Calculated properties

formula	space group	system	theory	remark	result	measured
LiTaS₃	R3c	-	r2SCAN+D3(BJ)-ATM	doubtful	static ε_r 93.9	-
Ti2NbSi2	P4/mbm	-	r2SCAN	-	electronic density of states near the Fermi level (within about 0.2 eV) 0.442 states/eV per atom	-
Ge₅SSe₂Te₂	Cm	-	r2SCAN	-	formation energy from the elements -0.11 eV/atom	-
KClF2	C2/m	-	r2SCAN	-	formation energy from the elements -1.82 eV/atom	-
Zn₂SSe	I4̄2d	-	r2SCAN	without LO-TO splitting	highest optical phonon frequency at Γ 312 cm-1	-
sphalerite zinc telluride	-	+3% shear deformation between [001] and [110]	r2SCAN	-	lowest zone-center optical phonon frequency (negative if imaginary) 173.0 cm-1; ε_∞ (isotropic average) 7.863; long-wavelength index of refraction (isotropic average) 2.804	unstrained ZnTe (cubic, point group -43m, F-43m): refractive index 3.06 (single crystal, at 589 nm); unstrained ZnTe (sphalerite, F-43m): electronic permittivity 7.28
PbCdSn₂S₄	P2/m	-	LDA	-	bulk modulus K 69 GPa	-
Pb₂Cd₂S₃Se	R3̄m	+2.4% shear deformation between [11̄00] and [0001]	LDA	-	strain energy E_s 1.663 meV atom⁻¹; shear component of the stress tensor 0.984 GPa	-
monobromosilane	Cmc2₁	3 GPa	r2SCAN+D3(BJ)	-	mean atomic volume 14.0 Å³/atom	-
dolomite-type BaB₂TiO₆	-	-	HSE06	-	mean atomic volume 12.1 Å³/atom	volume 11.92 Å³/atom (diffraction)
Cs₄Ag₂PAs	Amm2	-	PET-MAD-S 1.6 (machine-learned potential)	-	mean atomic volume 35.9 Å³/atom	-
RhPt3Zn4	P4/mmm	+4.5% shear strain between [100] and [001]	PBEsol	without LO-TO splitting	highest optical phonon frequency at Γ 246 cm-1	-
WFe₃Si₂	P4/mmm	uniaxial ε_[100] = +1.5%, ε_⊥ = 0	WC	-	electronic density of states near the Fermi level (within about 0.2 eV) 0.541 states/eV per atom	-
CsRbK₂CuAs₂	R3m	-	r2SCAN	-	electronic density of states near the Fermi level (within about 0.2 eV) 0.473 states/eV per atom; spin polarization near E_F -90.57 %; maximum local spin moment 0.173 Bohr magnetons	-
InAlGa2As4	Amm2	-	r2SCAN+D4	-	mean atomic volume 23.9 Å³/atom	-
BaLu₂Se₃	P3̄m1	-	r2SCAN	-	mean atomic volume 25.8 Å³/atom	-